Simulation summary

DFT-PBEsol run on güggenite (Cu₂MgO₃), +0.5% uniaxial strain along [100] finished: cell volume per atom = 10 Å³ per atom [measured: unstrained Cu2MgO3 (Pmmn): volume = 9.94 Å³/atom (diffraction)]
DFT (r2SCAN) run on Ca₂Cs₂PAs in Pmma, orthorhombic finished: cell volume per atom = 36 Å³ per atom
rev-vdW-DF2 run on C₆H₁₃ClN₂ in Cmc2₁, orthorhombic, at 3 GPa finished: cell volume per atom = 7 Å³ per atom [measured: C6H13ClN2 (Cmc21) at ambient pressure: volume = 8.37 Å³/atom (120 K, diffraction)]
PET-OMat-S (machine-learned potential) run on GaRhU in P-62m, hexagonal finished: cell volume per atom = 19 Å³ per atom
hybrid DFT (HSE06) run on LiAg₂SbTe₄ in I-42m, tetragonal finished: cell volume per atom = 33 Å³ per atom
PET-OMat-S (machine-learned potential) run on chalcopyrite CuBSe₂ in I-42d, tetragonal, -0.5% biaxial strain in the (100) plane finished: cell volume per atom = 17 Å³ per atom
DFT-PBEsol run on Ga2CrTeO8 in Cmmm (remark: doubtful: the cell isn't fully relaxed) finished: cell volume per atom = 10 Å³ per atom
DFT (r2SCAN) run on Sn₂Ir₅ in P4/mmm, tetragonal finished: cell volume per atom = 17 Å³ per atom
DFT (r2SCAN) run on Ga₂In₂BSb₅ in R3m, rhombohedral finished: cell volume per atom = 29 Å³ per atom
MACE-MPA-0 (machine-learned potential) run on Ni₂Mg₅Ba in Immm, orthorhombic finished: cell volume per atom = 23 Å³ per atom
DFT-PBEsol run on Mg3Cd2S2Te3 in Cm finished: cell volume per atom = 29 Å³ per atom
DFT-PBEsol run on silver lanthanum tungstate (LaAgW₂O₈) in I-4, tetragonal, +1% uniaxial strain along [110] finished: cell volume per atom = 14 Å³ per atom
DFT (r2SCAN) run on AlCo₇ in Fm-3m, cubic finished: cell volume per atom = 11 Å³ per atom
DFT-PBEsol run on TiNbO4 in C2/m finished: cell volume per atom = 13 Å³ per atom
SCAN+rVV10 run on SiTe₃ in P4/mmm, tetragonal finished: cell volume per atom = 28 Å³ per atom
DFT (r2SCAN) run on silicon-III, -1.5% uniaxial strain along [110] finished: cell volume per atom = 18 Å³ per atom [measured: unstrained Si (Ia-3): volume = 18.26 Å³/atom (diffraction)]
MACE-MPA-0 (machine-learned potential) run on Zn2ScAl3O8 in Cm finished: cell volume per atom = 11 Å³ per atom
PET-MAD-S 1.6 (machine-learned potential) run on Ag₂CsRbTe₂ in P-3m1, trigonal finished: cell volume per atom = 36 Å³ per atom
DFT (r2SCAN) run on AlB2-type zirconium diboride finished: cell volume per atom = 10 Å³ per atom [measured: volume = 10.18 Å³/atom (diffraction)]
MACE-MPA-0 (machine-learned potential) run on Zn₅MgS₃Te₃ in P3m1, trigonal finished: cell volume per atom = 25 Å³ per atom
MACE-MPA-0 (machine-learned potential) run on RuTa₅ in C2/m, monoclinic, -1% biaxial strain in the (001) plane finished: cell volume per atom = 17 Å³ per atom
DFT (r2SCAN) run on In₃BN₄ in Imm2, orthorhombic finished: cell volume per atom = 13 Å³ per atom
DFT-PBEsol run on CoRuAl in P3m1 finished: cell volume per atom = 13 Å³ per atom
DFT-PBEsol run on Fe2PdNi5 in Pbam finished: cell volume per atom = 11 Å³ per atom
DFT-PBEsol run on PbPtNb in P-62m, hexagonal finished: cell volume per atom = 19 Å³ per atom
DFT-PBEsol run on ZrTaHf in Imma, orthorhombic finished: cell volume per atom = 21 Å³ per atom
rVV10 run on C₆H₄F₈N₂O₆ in P-1, triclinic finished: cell volume per atom = 10 Å³ per atom [measured: volume = 11.69 Å³/atom (293 K, diffraction)]
DFT-PBEsol run on AuPF₆ in Fm-3m, cubic finished: cell volume per atom = 18 Å³ per atom
MACE-MPA-0 (machine-learned potential) run on Gd6CoTe2 in P-62m, -1% uniaxial strain along [0001] finished: cell volume per atom = 27 Å³ per atom
DFT-PBEsol run on AgPdHf in I4mm, tetragonal, -0.5% uniaxial strain along [110] finished: cell volume per atom = 17 Å³ per atom
TM run on PtCr₂WC in P4/mmm, tetragonal finished: cell volume per atom = 12 Å³ per atom
hybrid DFT (HSE06) run on Zn₂Hg₂MgTe₅ in C222₁, orthorhombic finished: cell volume per atom = 32 Å³ per atom